First-principles data

compound  space group  case  functional  theoretical band gap [eV]  observed
KNaTl2I4  P2/m  -  revM11  7.68  -
In3Ga2As5  Imm2  -  r2SCANh  0.73  -
TaNi  P4/mmm  at the lattice parameters of TaPt  PBEsol+DMFT  0.00  -
LaNiSb2  P4/nmm  +0.5% biaxial strain parallel to (110)  PBEsol+DMFT  0.00  -
CaAgIn  I4/mmm  -  r²SCAN  0.00  -
KAlC2O6  R-3  -  r2SCAN-L  4.90  -
InScO3  R32  at the lattice parameters of InGaO3  HISS  5.94  -
Ga2Al3P3As2  Imm2  under 1 GPa pressure  RS-DDH  2.11  -
Cd2SiO4 (cadmium orthosilicate)  I4/mmm  at the lattice parameters of Sr2SiO4  WC  0.00  -
YAlO3 (yttrium monoaluminate)  Imma  -  SCAN+rVV10  4.93  -
CsGeSe3  P-1  on the lattice of CsSnSe3  HSE  1.93  -
Y2S3 (yttrium sesquisulfide)  R-3  at the lattice parameters of Sc2S3  HSE  2.66  unstrained Y2S3 (monoclinic, P21/m): band gap 2.58 eV
Ga2AlN3  P3m1  ε_[0001] = +1.5%, uniaxial  HSE  3.50  Ga2AlN3 (alloy, P63mc): band gap 4.09 eV (film, photoluminescence peak)
HP1-SiS2  P21/c  +2.4% uniaxial strain along [010], other dimensions held  r2SCAN+D3(BJ)  3.50  -
Ga2PbBr6  R3  -4.5% (0001) biaxial strain, out-of-plane dimension fixed  HSE06+D3  3.63  -
Sr4SnPbO8  C2/m  -  HSE  3.43  -
Cu2Ga2Te3S  C2  -  HSE  1.44  -
AgCdScSe3  Cm  -  HSE  2.22  -
Zn3CdSSe2Te  P1  -  r2SCAN0  2.93  -
GeO2 (germanium oxide)  Ima2  +2% uniaxial deformation along [100], cell otherwise fixed  HSE  5.53  unstrained GeO2 (rutile, P42/mnm): band gap 4.68 eV
Mg3Hg3S4Se2  P3m1  -  DFT-LDA  0.00  -
NiAs-type baria  P63/mmc  ε_[1-100] = -1.2%, uniaxial  DFT-LDA  2.41  unstrained BaO (Fm-3m): band gap 4.2 eV (single crystal)
Ba3BeN2O  P4/mmm  -  SCAN  0.77  -
Mg2CdZnS4  P-42m  -  WC  2.20  -